Computed values

Co2MnSn (space group Fm-3m) by DFT (r2SCAN) → formation energy per atom -0.16 eV atom⁻¹; vs measured: formation enthalpy -62.41 kJ/mol (powder, 298 K, high-temperature direct synthesis calorimetry)
LiGeAs (space group R3̄m) by DFT (LDA) (remark: doubtful: it includes the strain energy of another functional's geometry) → formation energy per atom -0.28 eV atom⁻¹
CuAu2AgIn (space group P3m1) by DFT (r2SCAN) → formation energy per atom -0.03 eV atom⁻¹
GaCsSbH (space group P3m1) by DFT-PBEsol → formation energy per atom -0.35 eV atom⁻¹